First-principles data

Within a learned potential, quasi-harmonic to first order, on a structure that the potential relaxed and DFT didn't, lithium yttrium palladium antimonide (Li4Y3Pd4Sb4) (space group P-43m, no. 215) is found to have an α_c (300 K, MLIP) of 13.2 10⁻⁶/K. Within a learned potential, quasi-harmonic to first order, on a structure that the potential relaxed and DFT didn't, FeSi-type PdGa is found to have an α_c (300 K, MLIP) of 12.9 10⁻⁶/K. Within PET-OMat, quasi-harmonic to first order, on a structure that the potential relaxed and DFT didn't, MnCrO4 (manganese chromate) (space group Cmmm, no. 65) is found to have an α_c (300 K, MLIP) of 5.3 10⁻⁶/K. lanthanum hafnium antimonide (La3HfSb5) (space group P6_3/mcm, no. 193) was studied in a learned potential, quasi-harmonic to first order, on a structure that the potential relaxed and DFT didn't, where its α_c (300 K, MLIP) equals 9.9 10⁻⁶/K. T′-phase samarium cuprate was studied in a learned potential, quasi-harmonic to first order, on a structure that the potential relaxed and DFT didn't, where its α_c (300 K, MLIP) equals 15.3 10⁻⁶/K. In experiments on it, the linear thermal expansion coefficient is 15.9 10⁻⁶/K (along c, 298 to 1123 K, high-temperature powder XRD). Lu3Pd3Sb2As (space group P-62m, no. 189) was studied in a learned potential, quasi-harmonic to first order, on a structure that the potential relaxed and DFT didn't, where its α_c (300 K, MLIP) equals 12.8 10⁻⁶/K. Within a learned potential, quasi-harmonic to first order, on a structure that the potential relaxed and DFT didn't, barium iridium arsenide (BaIr4As12) (space group Im-3, no. 204) is found to have an α_c (300 K, MLIP) of 6.6 10⁻⁶/K. Within a learned potential, quasi-harmonic to first order, on a structure that the potential relaxed and DFT didn't, the Ba-La-Ru compound BaLa12Ru4 (space group Im-3, no. 204) is found to have an α_c (300 K, MLIP) of 7.3 10⁻⁶/K. Within a learned potential, quasi-harmonic to first order, on a structure that the potential relaxed and DFT didn't, the Y-Sn compound Y4Sn3 (space group I-43d, no. 220) is found to have an α_c (300 K, MLIP) of 10.0 10⁻⁶/K. Within a learned potential, quasi-harmonic to first order, on a structure that the potential relaxed and DFT didn't, nickel gallium silicide (Ni3Ga3Si4) (space group Im-3m, no. 229) is found to have an α_c (300 K, MLIP) of 12.1 10⁻⁶/K. magnesium rhodium antimonide (Mg5Rh6Sb6) (space group Im-3m, no. 229) was studied in a learned potential, quasi-harmonic to first order, on a structure that the potential relaxed and DFT didn't, where its α_c (300 K, MLIP) equals 12.6 10⁻⁶/K. BaRh4Bi12 (space group Im-3) was studied in a learned potential, quasi-harmonic to first order, on a structure that the potential relaxed and DFT didn't, where its α_c (300 K, MLIP) equals 10.3 10⁻⁶/K.